DFT results

## GeSiO4 (space group Pmn21), +2.4% biaxial strain in the (001) plane
LDA results
computed band gap Eg: 2.44 eV

## indium silver telluride (InAgTe₂) (space group P4̄2₁m), +1.5% equibiaxial strain in (100)
vdW-DF-cx results
computed band gap Eg: 0.00 eV
experiment: unstrained InAgTe2 (I-42d): band gap = 1.03 eV

## orthorhombic W₂C, -2.4% (001) biaxial strain, out-of-plane dimension fixed
PBE results
computed band gap Eg: 0.00 eV
experiment: unstrained W2C (orthorhombic, Pbcn): band gap = 0 eV (metallic, no gap)

## rhombohedral CrCl₃, -0.75% uniaxial deformation along [112̄0]
r2SCAN+rVV10 results
computed band gap Eg: 2.42 eV
experiment: unstrained CrCl3 (R-3): optical gap = 1.76 eV (single crystal, low-temperature absorbance)

## silver indium cobalt oxide (Ag₃In₂CoO₆) (space group C2/m)
r²SCAN results
computed band gap Eg: 1.05 eV

## cerium yttrium cobalt boride (CeYCo₆B₄) (space group P6/mmm)
PBEsol results
computed band gap Eg: 0.00 eV

## ordered GaTe₀.₂₅Se₀.₇₅ (space group P3m1), +1% equibiaxial strain in (0001)
HSE06@PBE results
computed band gap Eg: 0.83 eV

## Ga₂NAs (space group Pm)
PBEsol results
computed band gap Eg: 0.00 eV